* Cd2ZnSe3 (space group P3m1), -1% [0001] uniaxial strain: GGA-PBEsol (remark: without LO-TO splitting) highest Γ-point phonon frequency 231 cm-1
* PbAu2ZnGa (space group P3m1): r²SCAN (remark: doubtful: it relaxed to a cell whose proportions differ from the given one's by over 8%; without LO-TO splitting) highest Γ-point phonon frequency 161 cm-1
* SrMg3 (space group Fm-3m): PET-OMAD-S (machine-learned potential) (remark: without LO-TO splitting) highest Γ-point phonon frequency 201 cm-1
* rock-salt InAs: GGA-PBEsol (remark: without LO-TO splitting) highest Γ-point phonon frequency 122 cm-1; vs expt.: InAs (F-43m): highest zone-centre phonon = 214.8 cm⁻¹
* ordered GaP0.2As0.6Sb0.2 (space group R3m), +2.25% [11-20] uniaxial strain: GGA-PBEsol (remark: without LO-TO splitting) highest Γ-point phonon frequency 346 cm-1
* ordered In0.75Al0.25P (space group I-42m), lattice fixed to that of In3AlAs4: HSE (remark: without LO-TO splitting) highest Γ-point phonon frequency 355 cm-1
* Cd3Zn4S7 (space group R3m): GGA-PBEsol (remark: without LO-TO splitting) highest Γ-point phonon frequency 339 cm-1
* rock-salt ScN (space group Fm-3m), +4.5% [111] uniaxial strain: HSE (remark: without LO-TO splitting) highest Γ-point phonon frequency 275 cm-1; vs expt.: ScN (Fm-3m): highest zone-centre phonon = 340.7 cm⁻¹ (film, spectroscopic ellipsometry)
* Cd2SiSeS3 (space group P1): GGA-PBEsol (remark: without LO-TO splitting) highest Γ-point phonon frequency 506 cm-1
* Zn12Mn (space group Im-3), lattice fixed to that of MnAl12: GGA-PBEsol (remark: without LO-TO splitting) highest Γ-point phonon frequency 203 cm-1
* ordered Pd5Zn0.5Cd0.5 (space group C2/m): r²SCAN (remark: without LO-TO splitting) highest Γ-point phonon frequency 218 cm-1
* Pb3Ca2O8 (space group C2/m): SevenNet-0 (machine-learned potential) (remark: without LO-TO splitting) highest Γ-point phonon frequency 512 cm-1
* ZnAgPd2 (space group Fm-3m), at 8 GPa: BEEF-vdW (remark: without LO-TO splitting) highest Γ-point phonon frequency 204 cm-1
* Pd2Ba (space group P6/mmm): GGA-PBEsol (remark: without LO-TO splitting) highest Γ-point phonon frequency 217 cm-1
* AuCaSrSb (space group F-43m): GGA-PBEsol (remark: without LO-TO splitting) highest Γ-point phonon frequency 153 cm-1
* Ga3B4P7 (space group I-4m2), under biaxial strain of -3% in the (100) plane: MACE-MPA-0 (machine-learned potential) (remark: without LO-TO splitting) highest Γ-point phonon frequency 537 cm-1